DFT results

Crystal, Symmetry, Case, Theory, Remark, Result, experiment
tetragonal Ta₃W₄, I4/mmm, -, PET-MAD-S 1.6 (machine-learned potential), -, min. optical phonon freq. at Γ (imag. as negative) 67.67 1/cm, -
monoclinic FeNi₃P₂, C2/c, -, DFT-PBEsol, doubtful: it relaxed to a cell whose proportions differ from the given one's by over 8%; without LO-TO splitting, ω_max(Γ) 502 1/cm, -
trigonal BaSr₄Ta₄O₁₅, P3m1, -, DFT (r2SCAN), -, average electron effective mass 0.86 mₑ, -
HfZr3N4, P4/mmm, "(110) surface, 9.1 Å film", r2SCAN+SOC, -, electronic density of states near the Fermi level (within about 0.2 eV) 0.417 states/eV per atom, -
trigonal Ti₂Ru₃Ga, P3̄m1, "In substituting for Ga, 1 in every 6 substituted", hybrid DFT (HSE06), -, electronic density of states near the Fermi level (within about 0.4 eV) 0.400 states/eV per atom, -
rhombohedral FeRh₄Si₂ (0001) surface, R3̄m, thickness t = 13.3 Å, SOGGA, -, electron work function 4.37 eV, -
tetragonal LaSc₂Al₃, P4/mmm, -, DFT-PBEsol, -, bulk modulus 70 GPa, -
Y2Zr2O7, C2/m, -, hybrid DFT (HSE06), -, lattice parameter a 6.889 angstrom; lattice constant b 9.503 angstrom; unit-cell parameter c 5.561 angstrom, -
cubic Fr₂NaTlCl₆, Fm3̄m, "Br substituting for Cl, with 16.7% bromine", DFT-PBEsol, doubtful, calculated largest eigenvalue gap in the neighborhood of the Fermi level 2.536 eV, -
La2CoNiN, P4/mmm, "neutral N vacancy, 30-atom cell, from the pure elements", hybrid DFT (HSE06), doubtful: it includes the strain energy of another functional's geometry, E_form 3.22 eV, -
hexagonal HfNiGa, P6̄2m, -, DFT (r2SCAN), -, volume per atom 15.2 A^3/atom, -
WP2, C2/m, "Cl substituting for P (8-fold site), 4.17% Cl", DFT (r2SCAN), -, electronic density of states near the Fermi level (within about 0.4 eV) 0.297 states/eV per atom, -
HfSn₂S₆, -, 2D sheet, DFT (r2SCAN), -, conduction band minimum below the vacuum level 5.78 eV, -
tetragonal PdAu₄Ag₄ (001) surface, I4/mmm, thickness t = 8.0 Å, EAM (force field), -, specific surface energy 1.07 J/m^2, -
MnZnFe4O8, F-43m, -, HISS, -, highest spin magnetic moment among all atomic sites 4.111 Bohr magnetons, -
cubic KSrRhH₆ (110) surface, F4̄3m, thickness t = 8.1 Å, DFT (r2SCAN), -, calculated min. direct gap 3.228 eV, -
hexagonal ZrFe₃B₂, P6/mmm, -, v2-sregTM, -, electronic density of states near the Fermi level (within about 0.4 eV) 0.696 states/eV per atom; spin polarisation near the Fermi level -40.07 %; highest spin magnetic moment among all atomic sites 1.051 Bohr magnetons, -
tetragonal MgTi (101) surface, P4/nmm, thickness t = 8.2 Å, hybrid DFT (HSE06), doubtful: it includes the strain energy of another functional's geometry, specific surface energy 1.48 J/m^2, -
tetragonal NbW₂Ge₂Si₄ (110) surface, I4mm, thickness t = 4.6 Å, hybrid DFT (HSE06), -, electronic density of states near the Fermi level (within about 0.2 eV) 0.416 states/eV per atom, -
Ruddlesden-Popper Sr3Fe2O6, I4/mmm, -, DFT (r2SCAN), not the ground state, net spin moment 0.86 μ_B/atom, -
tetragonal Mn₃Co, I4/mmm, -, MACE-MPA-0 (machine-learned potential), without LO-TO splitting, ω_max(Γ) 195 1/cm, -
tetragonal ZrTiO₄, I4₁md, "neutral O vacancy (next to 2 Ti and 1 Zr), 36 atoms/cell", hybrid DFT (HSE06), -, calculated largest eigenvalue gap in the neighborhood of the Fermi level 3.160 eV; calculated energy separation between the highest filled and lowest empty states 0.254 eV; total magnetic moment per cell 2 Bohr magnetons; highest spin magnetic moment among all atomic sites 0.617 Bohr magnetons, "undoped ZrTiO4 (alloy, Pbcn): band gap = 3.65 eV (diffuse reflectance at room temperature)"
CaBiO2I, I4mm, "(100) surface, 4.0 Å film", DFT-PBEsol, -, VBM depth below vacuum 5.77 eV, -
PtPd3Ni4, C2/m, -, DFT (r2SCAN), -, lattice parameter a 5.408 angstrom; lattice constant b 5.402 angstrom; unit-cell parameter c 7.611 angstrom, -